Computed values

Formula  Space group  Case  measured  Functional  Remark  Result
monoclinic Ge3PbSe2Sn4Te6  Pm, monoclinic  -  -  r²SCAN  doubtful: it includes the strain energy of another functional's geometry  enthalpy of formation -0.2 eV atom⁻¹
orthorhombic Bi2SSe2(0 1 0) surface  Pnma, orthorhombic  4.1 Å thick  -  r²SCAN+D3(BJ)-ATM  -  E_vac − E_CBM 4.2 eV
rhombohedral BaLaTe2  R3m, rhombohedral  neutral Ba_i, pure-element reservoirs, 28-atom supercell  -  r²SCAN+SOC  doubtful: it includes the strain energy of another functional's geometry  ΔEf 2.1 eV
MnV2O4  I41/amd  Co substituting for V, 1 in 8  -  GGA-PBEsol  not the ground state  DOS near EF (about ±0.4 eV) 0.763 states/eV per atom; electron spin polarization in an energy window around EF 68.25 %; total spin moment ms of the cell 33.7 μ_B; largest local magnetic moment (spin contribution) 3.872 μ_B
Ta2NbP3  R32  (10-10) surface, 6.6 Å film  -  HSE  -  work function 4.3 eV
monoclinic ordered InP0.6As0.4  C2, monoclinic  Pb_In (site 3 of 3), 1/20 substitution  -  r²SCAN  -  length of lattice vector a 13.44 Å; lattice constant b 6.012 Å; unit cell dimension c 9.500 Å; mean dopant-site bond length (CN = 4) 2.734 Å; per-atom volume change ΔV/V0 1.275 %
trigonal Pt3Te8Ti  P-3m1, trigonal  Sb_Pt (site 1 of 2), 1/12 substitution  -  r²SCAN  doubtful: it includes the strain energy of another functional's geometry  substitution energy 1.5 eV
hR6-CaSi2  -  Sc_Ca, 1/8 substitution  -  optB88-vdW  -  DOS near EF (about ±0.4 eV) 0.265 states/eV per atom
monoclinic PdSrTe3Zr(0 1 0) surface  P2_1/m, monoclinic  6.2 Å thick  -  GGA-PBEsol  -  work function 4.2 eV
cubic Ir3Ru(1 1 1) surface  Pm-3m, cubic  6.6 Å thick  -  r²SCAN  -  mean nearest-neighbour distance 2.645 Å; distance between the top and bottom atomic planes of the slab 4.311 Å; minimum distance between any two atoms 2.638 Å
monoclinic CuInSTe(0 1 0) surface  Cc, monoclinic  8.2 Å thick  -  r²SCAN  -  E_vac − E_CBM 4.0 eV
monoclinic N8Sc5Y3  Cm, monoclinic  S_N (site 4 of 8), 1/16 substitution  -  PET-MAD-S 1.6 (machine-learned potential)  -  substitution energy 0.5 eV
rhombohedral As2GeTe4  R-3m, rhombohedral  -  -  r²SCAN+rVV10  -  calculated largest spacing between adjacent energy levels near the Fermi level 0.331 eV; calculated HOMO-LUMO gap 0.331 eV
tetragonal Pt2RhTi3  P4/mmm, tetragonal  -  -  GGA-PBEsol  -  elastic stiffness coefficient c33 345.9 GPa; elastic stiffness coefficient c44 87.97 GPa; Hill-averaged Poisson ratio 0.341; vL (polycrystal) 5.160 km/s; S-wave velocity of the polycrystalline material 2.532 km/s; θD from elastic constants 344.8 K
trigonal InSbSe3  P3m1, trigonal  atomically thin sheet, N = 3 layers  bulk InSbSe3 (Pnma): band gap = 0.92 eV (optical measurement)  rVV10  -  calculated lowest direct bandgap 0.608 eV
In3GaN4  I-42m  -  -  LAK  -  volume 15 Å^3/atom